DFT results

compound	space group	method	volume [Å³/atom]	lab value
PtTe	P63/mmc	mBEEF	20.9	volume = 19.93 Å³/atom (diffraction)
Al8Ni4CoMn3	I4/mmm, No. 139	rVV10	12.4	-
α-Mg2C3	-	GGA-PBEsol	12.5	-
CdCu2GeSeTe3	Cm, No. 8	r²SCAN	27.2	-
AgScSe2	P-3m1, No. 164	SCAN+rVV10	21.4	-
SnLaCsF6	P321, No. 150	GGA-PBEsol	17.1	-
BeCd2ZnS4	R3m	GGA-PBEsol	20.6	-
spinel Al2CdO4	-	HSE	10.5	-
NiPdV2	Cmmm, No. 65	HSE	12.6	-
Pt3V	P21/m, No. 11	MACE-MPA-0 (machine-learned potential)	14.9	Pt3V (Pm-3m): volume = 14.59 Å³/atom (diffraction)
Al2GaPSb2	Cm, No. 8	r²SCAN	26.0	-
Al2Ga3InN3AsP2	P1, No. 1	PET-OMat-S (machine-learned potential)	16.8	-
Ag3Y3Cd2Mg4	Imm2, No. 44	HSE	22.0	-
AgBS2	I-42d, No. 122	GGA-PBEsol	15.7	-
Li3As	Immm, No. 71	TM	13.8	Li3As (P63/mmc): volume = 16.27 Å³/atom (diffraction)
Sn4Pb2S3Se3	P-3m1, No. 164	MACE-MPA-0 (machine-learned potential)	27.2	-